formula & symmetry & system & observed & theory & cell volume per atom [Å³ per atom] \\
\hline
CoNi2Sn6 & I4/mmm & -1.6% biaxial strain in the (001) plane & - & LDA & 18.9 \\
ordered Ga$_{1.5}$Al$_{0.5}$O$_{3}$ & Cm & at 2 GPa & - & PBE & 10.6 \\
Ag$_{2}$Te (silver(I) telluride) & F$\bar{4}$3m & at 0.5 GPa & Ag2Te (P21/c) at ambient pressure: volume 22.56 Å³/atom (297 K, diffraction) & PET-MAD-S 1.6 (machine-learned potential) & 23.9 \\
D022 titanium trialuminide & - & - & - & PBE & 15.9 \\
Ta$_{2}$Mo$_{2}$Co$_{11}$Ni & Amm2 & - & - & PBEsol & 11.3 \\
TaC (tantalum monocarbide) & P6$_{3}$/mmc & - & TaC (Fm-3m): volume 11.04 Å³/atom (diffraction) & PBEsol & 12.9 \\
BaTiTe3 & P63/mmc & +1% biaxial strain in the (0001) plane & - & PET-MAD-S 1.6 (machine-learned potential) & 32.5 \\
Hf3Nb3Al2C4 & P3m1 & - & - & r2SCAN & 14.3 \\